Computed values

compound & symmetry & case & method & remark & maximum zone-center phonon frequency (no LO-TO splitting) [1/cm] & experimental value \\
\hline
Ge-I & - & - & PET-MAD-S 1.6 (machine-learned potential) & without LO-TO splitting & 286 & highest zone-centre phonon 300.7 cm⁻¹ (diamond, single crystal, 298 K, Raman scattering) \\
TlBiCl$_{4}$ & Cmmm & - & DFT-PBEsol & without LO-TO splitting & 254 & - \\
Al2NP & R3m & +0.8% uniaxial strain along [1-100] & PET-OMat-S (machine-learned potential) & without LO-TO splitting & 631 & - \\
Ti$_{4}$Rh$_{5}$Ni & P4/mmm & - & MACE-MPA-0 (machine-learned potential) & without LO-TO splitting & 265 & - \\
normal spinel Mg$_{2}$SnO$_{4}$ & - & under 5 GPa & DFT-PBEsol & without LO-TO splitting & 729 & - \\
cubic SrTiO$_{3}$ & - & [110] axis strained uniaxially by -2% & DFT-PBEsol & without LO-TO splitting & 562 & unstrained SrTiO3 (cubic perovskite, Pm-3m): highest zone-centre phonon 546.1 cm⁻¹ (single crystal, 300 K, FTIR reflectivity) \\
PtPd$_{2}$RuSi$_{4}$ & Pm & - & SevenNet-l3i5 (machine-learned potential) & without LO-TO splitting & 366 & - \\
SnSiGe2 & I-42d & -1% uniaxial strain along [001] & DFT-PBE & without LO-TO splitting & 375 & - \\
gamma-TiCu & P4/nmm & under 6 GPa & PET-OMAD-S (machine-learned potential) & without LO-TO splitting & 321 & - \\
TiZr$_{2}$Se$_{6}$ & R$\bar{3}$ & - & DFT (LDA) & without LO-TO splitting & 268 & - \\
Ti$_{3}$Mo$_{3}$Si$_{5}$ & Cm & - & PET-OMAD-S (machine-learned potential) & without LO-TO splitting & 584 & - \\
WRu2Al & Fm-3m & - & MACE-MPA-0 (machine-learned potential) & without LO-TO splitting & 303 & - \\
Mg2AuGe & F-43m & - & PET-OMat-S (machine-learned potential) & without LO-TO splitting & 242 & - \\
SrTaZn$_{4}$Sb$_{4}$ & P2/m & - & MACE-MPA-0 (machine-learned potential) & without LO-TO splitting & 165 & - \\
VHfCN & P4/mmm & - & SevenNet-l3i5 (machine-learned potential) & without LO-TO splitting & 614 & - \\
WHfO4 & Pmn21 & - & CHGNet 0.3.0 (machine-learned potential) & doubtful: it relaxed to a cell whose proportions differ from the given one's by over 8%; without LO-TO splitting & 656 & - \\
Ga2TeSe & R3m & at 8 GPa & PBE+D3(BJ) & without LO-TO splitting & 330 & - \\
LaTlSSe & R3m & - & MACE-MPA-0 (machine-learned potential) & without LO-TO splitting & 195 & - \\
zinc blende GaAs & - & -1.5% biaxial strain parallel to (001) & bond-order (force field) & without LO-TO splitting & 312 & unstrained GaAs (F-43m): highest zone-centre phonon 267.5 cm⁻¹ (zone-centre TO phonon) \\
MgGeAs$_{2}$ & Pna2$_{1}$ & - & r2SCAN+D3(BJ) & without LO-TO splitting & 304 & - \\
SnCd3Se3Te & P4mm & - & DFT (LDA) & without LO-TO splitting & 166 & - \\
CaPbZr$_{2}$O$_{6}$ & Pmm2 & - & SevenNet-l3i5 (machine-learned potential) & without LO-TO splitting & 715 & - \\
cubic AlP & - & under 1.5 GPa & DFT-PBEsol & without LO-TO splitting & 444 & AlP (sphalerite, F-43m) at ambient pressure: zone-centre TO phonon 439 cm⁻¹ (298 K) \\
HgCdSSe & Pmm2 & - & DFT-PBE & without LO-TO splitting & 234 & - \\